crystal	symmetry	system	theory	remark	result	observed
Sc$_4$Ta$_3$N$_5$	P$\bar{3}$m1	-	r2SCAN meta-GGA	-	net magnetic moment μ 0.0 μB per atom	-
Y$_4$MgNi$_2$BiF	I4/mcm	-	r2SCAN meta-GGA	the magnetic order is undecided	max. atomic moment 0.10 μB; μ$_{0M}$ 0.10 T; abs(P(E$_F$)) 5 %; lowest energy among non-FM spin configurations, referenced to FM 3.7 meV per magnetic atom	-
Ga2Ti5N3	R-3m	-	r2SCAN meta-GGA	-	ΔH$_f$ -1.4 eV atom⁻¹	-
RbAgAlF$_6$	Imma	-	r2SCAN meta-GGA	-	volume per atom 15 Å^3/atom	-
WSe$_2$	P$\bar{6}$m2	-	evGW0	-	calculated energy gap 1.9 eV	WSe2 (P-6m2): optical gap 1.74 eV (film, 1 layer, 0 K, photoluminescence of the neutral exciton)
LiAsSe	P21/m	-	r2SCAN meta-GGA	-	net magnetic moment μ 0.0 μB per atom	-
Cs$_2$CuCo(CN)$_6$	Fm$\bar{3}$m	non-spin-polarized	r²SCAN+rVV10	-	bulk modulus B 50 GPa	-
Cs4AuSbCl10	P4/mmm	-	r²SCAN+rVV10	-	net magnetic moment μ 0.0 μB per atom	-
Ni$_5$HfO$_4$(BO$_3$)$_2$	Pnma	-	r²SCAN+U	-	volume per atom 10 Å^3/atom	volume 9.78 Å³/atom (diffraction)
UVB$_4$	Cmmm	-	r2SCAN meta-GGA	-	crystallographic density D$_x$ 9.16 g/cm3	-
NaLuMo$_2$O$_8$	P2	-	r2SCAN meta-GGA	-	volume per atom 12 Å^3/atom	-
Heusler Co$_2$HfSn	Fm$\bar{3}$m	-	r2SCAN meta-GGA	-	net magnetic moment μ 0.5 μB per atom	saturation moment per atom 0.5025 μB (polycrystal, SQUID magnetometry)